DFT results

At the MACE-MPA-0 (machine-learned potential) level, Ti in P6/mmm shows an average volume per atom of 17 A^3/atom. In the lab, Ti (P63/mmc) shows a volume of 17.66 Å³/atom (diffraction).
At the r2SCAN meta-GGA level, enargite Cu3AsS4 ((100)-plane biaxial strain: +0.5%) (remark: without LO-TO splitting) shows a maximum zone-center phonon frequency (no LO-TO splitting) of 345 cm-1.
According to MS-B86bl, BaCaAu2Ag2 in P-3m1 (at 8 gigapascals) has a density of states within about 0.2 eV of the Fermi energy of 0.311 states/eV per atom.
According to r²SCAN+rVV10, HfSeTe in P3m1 has a calculated electronic band gap of 0.0 eV.
At the revTPSS level, Ca2AuBi in Fm-3m (-2.25% biaxial strain in the (001) plane) shows a calculated electronic band gap of 0.0 eV.
At the MACE-MPA-0 (machine-learned potential) level, CsCoS2 in Immm (-3.6% uniaxial strain along [001]) (remark: doubtful: it relaxed to a cell whose proportions differ from the given one's by over 8%) shows an average volume per atom of 27 A^3/atom.
According to AM05, AlB2P2As in I-4m2 ((001)-plane biaxial strain: +2%) has an average volume per atom of 15 A^3/atom.
According to DFT (PBEsol), Sr6SnO8 in Fm-3m has an incompressibility of 91 GPa.
According to DFT (PBEsol), Ba2SrY4O9 in R3 has a Debye temperature ΘD from the average sound velocity of 388.1 K.
At the HSE06+D3(BJ) level, GeTe2 in P21/c (at 3 GPa) shows a density of states within about 0.4 eV of the Fermi energy of 0.146 states/eV per atom.
According to HSE06+D3(BJ), Ag2TeI6 in R-3 has a ΔEf of -0.5 eV per atom.
According to SCAN, NbMo3CN in Imm2 has a density of states within about 0.2 eV of the Fermi energy of 0.384 states/eV per atom.
At the HSE06 hybrid DFT level, LaYO3 (lanthanum yttrium oxide) in P21/m shows a calculated electronic band gap of 4.2 eV.
According to HSE06 hybrid DFT, Cs3KAuI2Cl in Pm (on the lattice of Cs3RbAuI2Cl) has a calculated electronic band gap of 3.9 eV.
At the DFT (PBEsol) level, SrAu2P in I-4m2 shows a (ρλ)_avg over directions of 19.53 10⁻¹⁶ Ω m², a ρλ figure of merit for basal-plane transport of 22.84 10⁻¹⁶ Ω m², a bulk resistivity × MFP, c direction of 15.14 10⁻¹⁶ Ω m² and a Poisson's ratio (Voigt–Reuss–Hill average) of 0.392.
According to HSE06 hybrid DFT, KAuSe2 in P4/mbm (-3% biaxial strain in the (100) plane, other dimensions held) (remark: without LO-TO splitting) has a maximum zone-center phonon frequency (no LO-TO splitting) of 242 cm-1. As measured, unstrained KAuSe2 (P4/mbm) has a highest zone-centre phonon of 231 cm⁻¹ (far-infrared absorption).